| crystal | space group | case | experimental value | theory | remark | theoretical band-gap energy [eV] |
|---|---|---|---|---|---|---|
| orthorhombic HfTiN | Cmmm | -2.4% axial strain in the [010] direction | - | GGA-PBE | - | 0.00 |
| WVS2Se2 | P-6m2 | - | - | LDA (VWN) | - | 0.00 |
| cubic ordered PbHf0.5Ti0.5O3 | Fm-3m | -2.25% biaxial strain parallel to (001) | - | GGA-PBE | - | 2.37 |
| rhombohedral ordered ScIn0.5Al0.5O3 | R3 | -1% biaxial strain parallel to (0001) | - | BLYP | - | 4.21 |
| rhombohedral ordered In0.5Ga0.5As | R-3m | - | In0.5Ga0.5As (alloy, F-43m): band gap = 0.72 eV (polycrystal, 300 K, direct, n = 5e16 to 2.5e18 cm-3, photoconductivity) | r2SCAN+SOC | - | 0.00 |
| tetragonal ordered HgS0.5Se0.5 | P-4m2 | - | - | HSEsol | - | 0.00 |
| HfPbO4 | P-4m2 | at 5 GPa | - | HSE06@PBE | - | 1.74 |
| orthorhombic Zr3GeO8 | Immm | - | - | GGA-PBEsol | - | 1.98 |
| wurtzite GaAs | P63mc | (0001) in-plane biaxial strain of +2.4%, no out-of-plane cell relaxation | unstrained GaAs (phase not stated): band gap = 1.42 eV (298 K, direct, intrinsic) | PBE+D3(BJ) | doubtful: the gap is so narrow that the bands may be crossed or inverted | 0.10 |
| Sc2InN3 | C2/m | C2/m order with 50% unlike pairs | - | GGA-PBEsol | - | 0.93 |
| RuGe | F-43m | - | RuGe (B20 cubic, P213): band gap = 0.15 eV (ceramic, electrical resistivity) | GW (G₀W₀@PBE) | - | 0.42 |
| ScBN2 | R3m | on the lattice of InBN2 | - | GGA-PBEsol | - | 2.45 |
| Li2TaNbO6 | C2/c | - | - | GGA-PBE | - | 3.84 |
| monoclinic Sc2InBN4 | P2/m | - | - | GGA-PBEsol | - | 0.27 |
| LiNbO3-type LiTaO3 | - | - | band gap = 4.7 eV | SCAN | - | 4.14 |
| tetragonal Sr2ScNbO6 | P4/mmm | - | - | HSE | - | 2.05 |
| tetragonal KHF2 | - | - | - | GW (G₀W₀@PBE) | - | 11.23 |
| In2AlGaO6 | Cm | - | - | LAK | - | 2.61 |
| halite (NaCl) | - | - | optical gap = 7.9 eV (lowest absorption peak) | r2SCAN+D3(BJ)-ATM | - | 6.06 |
| LuNbP2I2 | Pm | - | - | HSE06@PBE | - | 1.83 |
| rhombohedral BaTiO3 | - | +1% axial strain in the [0001] direction | unstrained BaTiO3 (P4mm): band gap = 3.2 eV | HSE | - | 4.08 |
| rhombohedral TaNb2MoCo8 | R3m | -2% biaxial strain parallel to (0001) | - | GGA-PBEsol | - | 0.00 |
| GeSi3O8 | C2 | +1.2% uniaxial strain along [010] | - | HSE06@PBE | - | 6.72 |
| monoclinic ordered Sn0.125Ge0.875S0.125Se0.875 | Pm | uniaxially strained by +1.5% along [001], zero transverse strain | - | rVV10 | - | 0.67 |
| wurtzite AlN | - | +1.6% biaxial strain parallel to (10-10) | unstrained AlN (wurtzite, P63mc): band gap = 6.1 eV (0 K) | HSE | - | 5.40 |
| ZrPtSe2Te2 | - | sheet | - | LDA (VWN) | - | 0.23 |
| orthorhombic Pd2InSb | Pmn21 | - | - | GGA-PBEsol | - | 0.00 |
| GaAl3As4 | Amm2 | -3% uniaxial strain along [100] | unstrained Ga0.25Al0.75As (alloy, F-43m): band gap = 2.0 eV (300 K, indirect, Schottky barrier photoresponse) | GGA-PBEsol | - | 0.95 |
| NaAg2SbS4 | I-42m | at 4 GPa | - | HSE06@PBE | - | 1.73 |
| GeSi7 | R3m | +1.6% biaxial strain in the (0001) plane, other dimensions held | - | GGA-PBEsol | - | 0.41 |
| cubic KCu3VS4 | P-43m | - | - | HSEsol | - | 0.00 |
| α-PbO | P4/nmm | - | band gap = 1.9 eV (tetragonal, indirect) | HSE | - | 2.02 |